Compound & Symmetry & Case & expt. & Theory & Remark & Result \\
\hline
NiAs-type TiTe & P63/mmc & - & - & DFT-PBEsol & - & DOS within ~0.2 eV of E_F 0.749 states/eV per atom; mean magnitude of the group velocity on the Fermi surface 2.032 10⁵ m/s \\
B2 WMo & - & - & - & DFT-PBEsol & - & cell volume per atom 15 Å³/atom \\
Ru2IrAg & C2/m & - & - & SevenNet-l3i5 (machine-learned potential) & - & cell volume per atom 15 Å³/atom \\
Ge2SiP3 & - & free-standing 2D crystal, in-plane ε_xx = ε_yy = +3% & - & MACE-MPA-0+D3(BJ) (machine-learned potential) & - & strain energy per atom 17.39 meV atom⁻¹; avg. in-plane σ_2D (tension > 0) 2.802 N/m \\
Zn6S5Se & P3m1 & ε_biax = -1% in the (0001) plane & - & GLLB-SC & - & electron effective mass 0.19 m₀ \\
NbZrSi2O8 & I-4 & - & - & MACE-MPA-0 (machine-learned potential) & - & incompressibility 220 GPa \\
FeCr2Te4 & Fd-3m & - & - & DFT-PBEsol & - & DOS within ~0.4 eV of E_F 0.659 states/eV per atom; spin polarisation near the Fermi level 67.97 %; maximum local spin moment 2.779 μ_B \\
AgAl & Pmmn & ε_biax = -1.2% in the (010) plane & - & RPBE & - & DOS at E_F 0.245 states/eV per atom; average in-plane stress (tensile positive) -1.232 GPa \\
RuCo2Cu & Imm2 & -4.5% uniaxial strain along [010], other dimensions held & - & DFT-PBEsol & doubtful & strain energy per atom 31.47 meV atom⁻¹ \\
inverse Heusler Ti2CoSi & - & - & - & PET-OMat-S (machine-learned potential) & - & G_VRH 45.38 GPa; Young's modulus (Voigt–Reuss–Hill average) 124.0 GPa; second-order elastic constant C11 203.7 GPa; second-order elastic constant C12 129.7 GPa; second-order elastic constant C44 52.01 GPa; Poisson's ratio (Voigt–Reuss–Hill average) 0.366 \\
Mg2TlIn & F-43m & - & - & rSCAN & - & DOS within ~0.2 eV of E_F 0.382 states/eV per atom \\
MnFePtPd9 & P3m1 & - & - & DFT-PBE & - & formation energy from the elements -0.1 eV atom⁻¹ \\
Zr3Cu2Zn & Fd-3m & P = 3 GPa & - & PET-MAD-S 1.6 (machine-learned potential) & - & cell volume per atom 17 Å³/atom \\
tetragonal YNbO4 & I41/a & at 5 GPa & YNbO4 (monoclinic fergusonite, C2/c) at ambient pressure: band gap 4.56 eV (powder, 300 K, diffuse reflectance) & HSE06@PBE & - & theoretical band gap 5.9 eV \\
tetragonal WO3 & P4/nmm & ε_biax = -0.8% in the (001) plane & - & DFT (LDA) & - & strain energy per atom 3.058 meV atom⁻¹; average in-plane stress (tensile positive) -3.869 GPa \\
HfNb2WN4 & Pmm2 & ε_biax = +0.5% in the (001) plane & - & DFT-PBEsol & - & first-shell Nb bond distance (max.) 2.239 Å; strain perpendicular to the (001) plane -0.309 % \\
SrFeCO2 & P4/mmm & uniaxial [001] strain of +1.5% & - & DFT (LDA) & - & theoretical band gap 0.0 eV \\
WMoSe2Te2 & P-6m2 & - & - & rVV10 & - & lowest optical-branch frequency at the BZ center (negative for an imaginary mode) 21.59 cm^-1 \\
zinc-blende GaAs & F-43m & - & bulk modulus 75 GPa (cubic) & r²SCAN+D4 & - & incompressibility 75 GPa \\
ScAlP2 & P3m1 & P = 1 GPa & - & DFT-PBE & without LO-TO splitting & maximum zone-center phonon frequency (no LO-TO splitting) 387 cm^-1 \\
ZB InAs & - & - & formation enthalpy -0.299 eV/atom (zincblende, 300 K) & PET-MAD-S 1.6 (machine-learned potential) & - & formation energy from the elements -0.4 eV atom⁻¹ \\
Cu2In5 & I4/mmm & - & - & DFT-PBE & - & DOS within ~0.2 eV of E_F 0.446 states/eV per atom \\
B20 RuSi & - & P = 4.5 GPa & RuSi (P213) at ambient pressure: band gap 0.31 eV (activated resistivity) & DFT-HSE06 & doubtful: the step to a band edge, which was taken from another method's bands, may not hold here & theoretical smallest direct gap 0.740 eV \\
HfMoN2 & P-6m2 & - & - & DFT-PBEsol & - & second-order elastic constant C13 174.2 GPa; second-order elastic constant C33 669.5 GPa; second-order elastic constant C44 194.4 GPa; Poisson's ratio (Voigt–Reuss–Hill average) 0.241; longitudinal wave speed c_L in a polycrystal 7.010 km/s; polycrystalline transverse sound velocity 4.092 km/s \\
PbLaTi2O6 & R32 & - & - & DFT-PBE & - & DOS within ~0.2 eV of E_F 0.290 states/eV per atom \\
Ni3B & Pnma & - & band gap 0 eV (a metal, no gap) & DFT-r2SCAN & - & theoretical band gap 0.0 eV \\
In3P2As & P3m1 & +1.5% biaxial strain in the (0001) plane & - & DFT (LDA) & - & unit-cell parameter a 4.228 Å; lattice parameter c 10.11 Å; density ρ 5.104 g/cm^3; average nearest-neighbor distance 2.546 Å; d_min(As–first shell) 2.597 Å; first-shell As bond distance (max.) 2.607 Å \\
GaAlP2 & Cm & - & - & DFT-r2SCAN & - & cell volume per atom 20 Å³/atom \\
HfSe2 & - & free-standing 2D crystal, in-plane ε_xx = ε_yy = +1.6% & - & DFT-r2SCAN & without LO-TO splitting & maximum zone-center phonon frequency (no LO-TO splitting) 223 cm^-1 \\
Zr5CN4 & C2/m & ε_biax = +0.8% in the (100) plane & - & DFT-PBEsol & - & DOS within ~0.2 eV of E_F 0.303 states/eV per atom; strain energy per atom 2.362 meV atom⁻¹; average in-plane stress (tensile positive) 4.038 GPa \\
TaNbP2 & Imm2 & - & - & DFT-PBE & - & cell volume per atom 16 Å³/atom \\
CrTiWN3 & P-3m1 & - & - & DFT-PBEsol & - & cell volume per atom 9 Å³/atom \\